DFT results

HSE06 predicts that Li5PS4Cl2 (Amm2) (uniaxially strained by -0.75% along [010]) has a theoretical energy gap of 3.9 eV.
HSE06@PBE gives ordered W0.5Mo0.5Te2 (P-6m2) a theoretical energy gap of 1.1 eV.
LDA predicts that Li2TaVN4 (C2/m) has a theoretical energy gap of 0.0 eV.
SCAN gives Ti2Si3C5 (R3m) a theoretical energy gap of 1.2 eV.
PBEsol gives NaY2FeO6 (R-3) (uniaxially strained by +3% along [0001], zero transverse strain) a theoretical energy gap of 0.8 eV.
PBEsol predicts that ThPd (Pnma) (+1.5% biaxial strain in the (001) plane) has a theoretical energy gap of 0.0 eV.
r2SCAN predicts that Al2Se3 (P61) (at the lattice parameters of Al2S3) has a theoretical energy gap of 2.4 eV. Measurements on unstrained Al2Se3 (α) find a band gap of 3.1 eV.
LDA predicts that BAs (P63/mmc) (+1% biaxial strain in the (0001) plane) has a theoretical energy gap of 0.0 eV. Experimentally, unstrained BAs (cubic (zinc blende), F-43m) has a band gap of 1.82 eV (single crystal, 300 K, UV-visible absorption).
GW (G0W0 from PBE) gives ScGa2AlS6 (R3) a theoretical energy gap of 2.0 eV.
PBEsol predicts that GeV2C2Sn (P3m1) has a theoretical energy gap of 0.0 eV.
SCAN gives ordered Sc0.5In0.25Al0.25N (R-3m) a theoretical energy gap of 1.8 eV.
LDA gives a 2D sheet of ordered MoSe0.5S1.5 (uniaxially strained by -1.2% along a shortest lattice vector) a theoretical energy gap of 1.7 eV.
r2SCAN+rVV10 predicts that Zr3NbMo2N6 (Cm) has a theoretical energy gap of 0.0 eV.
LAK predicts that FePt2Ni (P4/mmm) has a theoretical energy gap of 0.0 eV.
HSE06@PBE predicts that high quartz (SiO2) (shear strain of +3.6% between the [0001] and [11-20] directions) has a theoretical energy gap of 7.4 eV. As measured, unstrained SiO2 (phase not stated) has a band gap of 9.0 eV (indirect).
PBE+D3(BJ) gives MgCdNF (P3m1) (pressurized to 1.5 GPa) a theoretical energy gap of 0.0 eV.